Computed values

frankdicksonite (barium fluoride), +2.4% uniaxial strain along [001] | PET-OMat-S+D3(BJ) (machine-learned potential) | volume 20.5 Å³ per atom [experimental value: unstrained BaF2 (Fm-3m): volume = 19.86 Å³/atom (diffraction)]
NaTl-type LiGa, -3% biaxial strain in the (001) plane | vdW-DF2 (remark: doubtful) | density of states within about 0.2 eV of the Fermi level 0.233 states/eV per atom
TiAgNiAl (P4mm) | DFT-PBEsol | lowest optical phonon at the zone centre (negative if imaginary) 106.5 cm⁻¹
layered LiCoO2 (R-3m), -3% biaxial strain in the (10-10) plane | WC | mean electron mass 1.50 electron masses
zincite (zinc(II) oxide) | DFT-PBEsol | transverse speed of sound in a polycrystal 2.674 km/s | elastic Debye temperature 393.7 K [experimental value: transverse speed of sound = 2.945 km/s (300 K), Debye temperature = 410 K (zincite, polycrystal, 298 K, from elastic constants, 99% dense)]
V3Co (Pm-3n), on the lattice of V3Rh | DFT-PBEsol | net moment 0.00 μB per atom
cristobalite-type BPO4 (I-4) | DFT (LDA) | lowest optical phonon at the zone centre (negative if imaginary) 234.4 cm⁻¹
face-centered cubic elemental silver, -2% biaxial strain in the (001) plane | SCC-DFTB (tight binding) | density of states within about 0.2 eV of the Fermi level 0.337 states/eV per atom | mean Fermi velocity 11.68 10⁵ m/s | energy relative to the unstrained cell 0.540 meV/atom | mean in-plane stress, positive in tension -0.563 GPa
zinc-blende CdTe (F-43m), +3% biaxial strain in the (001) plane | Stillinger-Weber (force field) | volume 35.5 Å³ per atom [experimental value: unstrained CdTe (F-43m): volume = 34.01 Å³/atom (diffraction)]
TlMgBi (P4/nmm, #129) | DFT-PBEsol | theoretical band gap 0.00 eV
MgZn2O3 (I-4m2), +1.5% uniaxial strain along [001] | PET-MAD-S 1.6 (machine-learned potential) | volume 11.8 Å³ per atom
zincblende zinc telluride, -3.6% biaxial strain in the (001) plane | LAK | volume 29.0 Å³ per atom [experimental value: unstrained ZnTe (F-43m): volume = 28.08 Å³/atom (diffraction)]
rock-salt ZrC (Fm-3m), +2.25% shear strain between [110] and [001] | PET-OMAD-S (machine-learned potential) | energy relative to the unstrained cell 2.203 meV/atom | shear stress 2.602 GPa
ZrWN (P3m1) | DFT (r2SCAN) | volume 13.9 Å³ per atom
LuNiSb (F4̄3m, #216), on the lattice of TiNiSb | SCAN | net moment 0.00 μB per atom
TaGa₃ (I4/mmm, #139), +1.2% biaxial strain in the (001) plane | DFT (r2SCAN) (remark: doubtful) | resistivity times mean free path, ρλ (along c) 38.57 10⁻¹⁶ Ω m²